MgCr2SnO6 [R3] by hybrid DFT (HSE06) → volume per atom 10 Å³/atom
CaCd2Sb2 [P-3m1] by BEEF-vdW → volume per atom 30 Å³/atom [measured: volume = 28.44 Å³/atom (diffraction)]
YSc2InN [P4/mmm] by WC → volume per atom 19 Å³/atom
BaAlGaO4 [Cc] by r2SCAN+D4 → volume per atom 15 Å³/atom
LaPt4Al3 [R-3m], +1.5% biaxial strain in the (11-20) plane by DFT (r2SCAN) → volume per atom 18 Å³/atom
beta-ErH2 [Fm-3m], +1% biaxial strain in the (110) plane by LDA+U → volume per atom 11 Å³/atom [measured: unstrained ErH2 (Fm-3m): volume = 11.20 Å³/atom (diffraction)]
W2VB4 [Immm] by PET-OMAD-S (machine-learned potential) → volume per atom 9 Å³/atom
B8 aluminium arsenide by MACE-MPA-0 (machine-learned potential) → volume per atom 19 Å³/atom [measured: AlAs (F-43m): volume = 22.67 Å³/atom (diffraction)]
Ba2AuN [R3m] by DFT (r2SCAN) → volume per atom 28 Å³/atom
Hf2TaNbC4 [Pmm2] by MACE-MPA-0 (machine-learned potential) → volume per atom 12 Å³/atom
Sr2Pd2Mn2Si3Ge [C2] by HISS (remark: doubtful) → volume per atom 19 Å³/atom
Ga2B4As3Sb3 [P3m1], (0001) biaxial strain, ε = -1% by DFT (r2SCAN) → volume per atom 19 Å³/atom
rocksalt indium monophosphide by GAM → volume per atom 22 Å³/atom [measured: InP (F-43m): volume = 25.03 Å³/atom (diffraction)]
TiMo2Ga [P4/mmm] by r2SCAN-L → volume per atom 15 Å³/atom
BiP3 [R3] by DFT (r2SCAN) → volume per atom 24 Å³/atom
BaSr2NbSn2O9 [P3m1] by DFT (PBEsol) → volume per atom 14 Å³/atom
RbMg4P2As [P4/mmm], +3.6% uniaxial strain parallel to [100] by DFT-LDA → volume per atom 24 Å³/atom
Pb3CdSnS5 [R3m], +0.5% uniaxial strain parallel to [0001] by PET-OMat-S (machine-learned potential) → volume per atom 25 Å³/atom
L12 ZrRh3 [Pm-3m] by DFT-LDA → volume per atom 15 Å³/atom [measured: volume = 15.06 Å³/atom (diffraction)]
ruthenium diboride [Pmmn] by DFT (PBEsol) → volume per atom 9 Å³/atom [measured: volume = 8.97 Å³/atom (diffraction)]
Ta3Mo2 [I4/mmm] by DFT-LDA → volume per atom 16 Å³/atom
CsLiTeBr5Cl [P1] by DFT (r2SCAN) → volume per atom 38 Å³/atom
stannite Cu2CdGeSe4 [I-42m] by OFR2 → volume per atom 23 Å³/atom
BaSrSe2O6 [R-3] by r2SCAN+D3(BJ) → volume per atom 18 Å³/atom
AgCu5 [P-62m] by BEEF-vdW → volume per atom 13 Å³/atom
CsNaPdO2 [C2/m] by DFT-LDA → volume per atom 18 Å³/atom
ZnCdSn3O8 [Cm], +1.5% uniaxial strain parallel to [010] by DFT (r2SCAN) → volume per atom 13 Å³/atom
ZrFe4Au [F-43m] by MACE-MPA-0 (machine-learned potential) → volume per atom 14 Å³/atom
AlSiS [R-3m], at 2 GPa by rev-vdW-DF2 → volume per atom 21 Å³/atom
Sc2RuNi [Fm-3m] by PET-OMat-S (machine-learned potential) → volume per atom 16 Å³/atom
mercuric molybdate [C2/c] by HISS → volume per atom 14 Å³/atom [measured: volume = 13.58 Å³/atom (diffraction)]
La2PtAu [R3m] by DFT (PBEsol) → volume per atom 28 Å³/atom